SrPO3F (P21/c): theory against experiment

Highest zone-center phonon (calculated without LO-TO splitting): expt.: 1192 cm⁻¹ (powder, ATR infrared spectroscopy) | calculated: r2SCAN 1199 cm⁻¹; PBEsol 1171 cm⁻¹; HSE06 1213 cm⁻¹; SevenNet-0 (machine-learned potential) 1139 cm⁻¹